Computed values

| Compound | Space group | Functional | Result | measured |
|---|---|---|---|---|
| LaHfP2 | R-3m, rhombohedral | DFT-PBEsol | mean linear thermal expansion at 300 K in the full quasi-harmonic approximation by PBEsol 8.2 10⁻⁶/K; share of the other modes' expansion at 300 K that stiffening modes cancel, by PBEsol 0.0 % | - |
| CuSi2P3 | Imm2, orthorhombic | PBEsol, fully quasi-harmonic | mean linear thermal expansion at 300 K in the full quasi-harmonic approximation by PBEsol 4.4 10⁻⁶/K | - |
| GdMn2B6 | Immm, orthorhombic | DFT-PBEsol | mean linear thermal expansion at 300 K in the full quasi-harmonic approximation by PBEsol 5.6 10⁻⁶/K; share of the positive part of the expansion at 300 K that modes with a negative Grüneisen parameter cancel, by PBEsol 0.0 % | - |
| BeB2 | Cmcm | PBEsol, fully quasi-harmonic | mean linear thermal expansion at 300 K in the full quasi-harmonic approximation by PBEsol 5.2 10⁻⁶/K | - |
| CuZr2S4 | Fd-3m | DFT-PBEsol | mean linear thermal expansion at 300 K in the full quasi-harmonic approximation by PBEsol 8.3 10⁻⁶/K; share of the other modes' expansion at 300 K that stiffening modes cancel, by PBEsol 8 % | - |
| Au4Tl3 | R-3m, rhombohedral | PBEsol, fully quasi-harmonic | mean linear thermal expansion at 300 K in the full quasi-harmonic approximation by PBEsol 23.3 10⁻⁶/K | - |
| Li2RhSb | F-43m, cubic | DFT-PBEsol | mean linear thermal expansion at 300 K in the full quasi-harmonic approximation by PBEsol 16.2 10⁻⁶/K; share of the other modes' expansion at 300 K that stiffening modes cancel, by PBEsol 0.0 % | - |
| Ni3B | Pnma | DFT-PBEsol | mean linear thermal expansion at 300 K in the full quasi-harmonic approximation by PBEsol 10.0 10⁻⁶/K; share of the positive part of the expansion at 300 K that modes with a negative Grüneisen parameter cancel, by PBEsol 0.0 % | - |
| Mn8Be3B6 | Cmmm, orthorhombic | DFT-PBEsol | mean linear thermal expansion at 300 K in the full quasi-harmonic approximation by PBEsol 6.8 10⁻⁶/K; share of the positive part of the expansion at 300 K that modes with a negative Grüneisen parameter cancel, by PBEsol 0.0 % | - |
| TaRe | Pm-3m, cubic | PBEsol, fully quasi-harmonic | mean linear thermal expansion at 300 K in the full quasi-harmonic approximation by PBEsol 4.8 10⁻⁶/K | - |
| Sr2La2Sb3 | I213, cubic | DFT-PBEsol | mean linear thermal expansion at 300 K in the full quasi-harmonic approximation by PBEsol 14.4 10⁻⁶/K; share of the other modes' expansion at 300 K that stiffening modes cancel, by PBEsol 0.0 % | - |
| Hf5GaSn3 | P63/mcm, hexagonal | DFT-PBEsol | mean linear thermal expansion at 300 K in the full quasi-harmonic approximation by PBEsol 9.4 10⁻⁶/K; share of the other modes' expansion at 300 K that stiffening modes cancel, by PBEsol 0.0 % | - |
| rocksalt MgS | Fm-3m, cubic | PBEsol, fully quasi-harmonic | mean linear thermal expansion at 300 K in the full quasi-harmonic approximation by PBEsol 17.2 10⁻⁶/K | linear thermal expansion coefficient = 14.6 10⁻⁶/K (cubic) |
| C40 NbSi2 | P6222, hexagonal | PBEsol, fully quasi-harmonic | mean linear thermal expansion at 300 K in the full quasi-harmonic approximation by PBEsol 7.3 10⁻⁶/K | linear thermal expansion coefficient = 8.4 10⁻⁶/K (hexagonal) |
| Ni3HgN | Pm-3m, cubic | PBEsol, fully quasi-harmonic | mean linear thermal expansion at 300 K in the full quasi-harmonic approximation by PBEsol 11.7 10⁻⁶/K | - |
| YbRu2Si2 | I4/mmm, tetragonal | DFT-PBEsol | mean linear thermal expansion at 300 K in the full quasi-harmonic approximation by PBEsol 7.2 10⁻⁶/K; share of the other modes' expansion at 300 K that stiffening modes cancel, by PBEsol 0.0 % | - |
| PdP2 | I-42d | PBEsol, fully quasi-harmonic | mean linear thermal expansion at 300 K in the full quasi-harmonic approximation by PBEsol 5.7 10⁻⁶/K | - |
| ErMg3 | Fm-3m, cubic | DFT-PBEsol | mean linear thermal expansion at 300 K in the full quasi-harmonic approximation by PBEsol 20.5 10⁻⁶/K; share of the other modes' expansion at 300 K that stiffening modes cancel, by PBEsol 0.0 %; adiabatic warming under pressure at 300 K by PBEsol 10.1 K/GPa | - |
| MgRhB4 | Cmmm | DFT-PBEsol | mean linear thermal expansion at 300 K in the full quasi-harmonic approximation by PBEsol 7.6 10⁻⁶/K; share of the other modes' expansion at 300 K that stiffening modes cancel, by PBEsol 0.0 % | - |
| LuNbC2 | R-3m, rhombohedral | DFT-PBEsol | mean linear thermal expansion at 300 K in the full quasi-harmonic approximation by PBEsol 7.2 10⁻⁶/K; share of the other modes' expansion at 300 K that stiffening modes cancel, by PBEsol 0.0 % | - |
| B1 ScAs | - | PBEsol, fully quasi-harmonic | mean linear thermal expansion at 300 K in the full quasi-harmonic approximation by PBEsol 10.8 10⁻⁶/K | - |
| Hf3Zr3N | R3, rhombohedral | PBEsol, fully quasi-harmonic | mean linear thermal expansion at 300 K in the full quasi-harmonic approximation by PBEsol 6.6 10⁻⁶/K | - |
| Zr4Sb3 | I-43d, cubic | DFT-PBEsol | mean linear thermal expansion at 300 K in the full quasi-harmonic approximation by PBEsol 9.8 10⁻⁶/K; share of the other modes' expansion at 300 K that stiffening modes cancel, by PBEsol 0.0 %; mismatch with 8 × 10⁻⁶/K of the mean linear thermal expansion from 300 to 1000 K by PBEsol 1.8 10⁻⁶/K | - |
| Zr2RuSi2 | P4/mbm | DFT-PBEsol | mean linear thermal expansion at 300 K in the full quasi-harmonic approximation by PBEsol 7.1 10⁻⁶/K; share of the other modes' expansion at 300 K that stiffening modes cancel, by PBEsol 0.0 % | - |
| HfSiO4 | I41/amd, tetragonal | PBEsol, fully quasi-harmonic | mean linear thermal expansion at 300 K in the full quasi-harmonic approximation by PBEsol 3.0 10⁻⁶/K | linear thermal expansion coefficient = 2.77 10⁻⁶/K (polycrystal, 298 K, high-temperature XRD) |
| Ni3Ga4Al3 | Im-3m | DFT-PBEsol | mean linear thermal expansion at 300 K in the full quasi-harmonic approximation by PBEsol 12.8 10⁻⁶/K; share of the other modes' expansion at 300 K that stiffening modes cancel, by PBEsol 3 % | - |
| ScZr | Fd-3m, cubic | PBEsol, fully quasi-harmonic | mean linear thermal expansion at 300 K in the full quasi-harmonic approximation by PBEsol 9.7 10⁻⁶/K | - |
| Mg5Rh8As3 | Pm-3m, cubic | DFT-PBEsol | mean linear thermal expansion at 300 K in the full quasi-harmonic approximation by PBEsol 15.3 10⁻⁶/K; share of the other modes' expansion at 300 K that stiffening modes cancel, by PBEsol 0.0 % | - |
| LiHo2Al | Fm-3m, cubic | PBEsol, fully quasi-harmonic | mean linear thermal expansion at 300 K in the full quasi-harmonic approximation by PBEsol 11.5 10⁻⁶/K | - |
| NaCl-type HoBi | - | DFT-PBEsol | mean linear thermal expansion at 300 K in the full quasi-harmonic approximation by PBEsol 11.7 10⁻⁶/K; share of the positive part of the expansion at 300 K that modes with a negative Grüneisen parameter cancel, by PBEsol 1 % | linear thermal expansion coefficient = 10.5 10⁻⁶/K (300 K) |
| SrLaAlO4 | I4mm, tetragonal | PBEsol, fully quasi-harmonic | mean linear thermal expansion at 300 K in the full quasi-harmonic approximation by PBEsol 11.5 10⁻⁶/K | SrLaAlO4 (tetragonal, I4/mmm): linear thermal expansion coefficient = 10.05 10⁻⁶/K |
| Sc2MgIn | Fm-3m | DFT-PBEsol | mean linear thermal expansion at 300 K in the full quasi-harmonic approximation by PBEsol 14.4 10⁻⁶/K; share of the other modes' expansion at 300 K that stiffening modes cancel, by PBEsol 0.0 % | - |